{"compound": "alpha-UH2O4", "system": "under biaxial strain of +3% in the (100) plane, other dimensions fixed", "method": "r2SCAN", "remark": "without LO-TO splitting", "highest phonon wavenumber at q = 0 (without LO–TO splitting) [cm⁻¹]": 3608}
{"compound": "AuGaTe2", "space_group": "I4/mcm, tetragonal", "method": "PBEsol", "remark": "without LO-TO splitting", "highest phonon wavenumber at q = 0 (without LO–TO splitting) [cm⁻¹]": 194}
{"compound": "Ba2AgNiSb2", "space_group": "P-6m2, hexagonal", "method": "r2SCAN", "remark": "without LO-TO splitting", "highest phonon wavenumber at q = 0 (without LO–TO splitting) [cm⁻¹]": 179}
{"compound": "BaPdPb3", "space_group": "I4mm", "method": "HSE06", "remark": "without LO-TO splitting", "highest phonon wavenumber at q = 0 (without LO–TO splitting) [cm⁻¹]": 140}
{"compound": "Fe5Ni6Ga", "space_group": "C2/m, monoclinic", "method": "PBEsol", "remark": "without LO-TO splitting", "highest phonon wavenumber at q = 0 (without LO–TO splitting) [cm⁻¹]": 302}
{"compound": "Hf6Si2BC", "space_group": "C2/m", "method": "PET-OMat-S (machine-learned potential)", "remark": "without LO-TO splitting", "highest phonon wavenumber at q = 0 (without LO–TO splitting) [cm⁻¹]": 611}
{"compound": "CO2", "space_group": "P42/mnm", "system": "at 2 GPa", "method": "r2SCAN+D3(BJ)", "remark": "without LO-TO splitting", "highest phonon wavenumber at q = 0 (without LO–TO splitting) [cm⁻¹]": 2375, "experimental value": "CO2 (alpha-CO2 (cubic), Pa-3): highest zone-centre phonon = 2344 cm⁻¹ (film, 65 K, infrared transmission spectroscopy)"}
{"compound": "HfNi8", "space_group": "I4/mmm, tetragonal", "method": "MACE-MPA-0 (machine-learned potential)", "remark": "without LO-TO splitting", "highest phonon wavenumber at q = 0 (without LO–TO splitting) [cm⁻¹]": 241}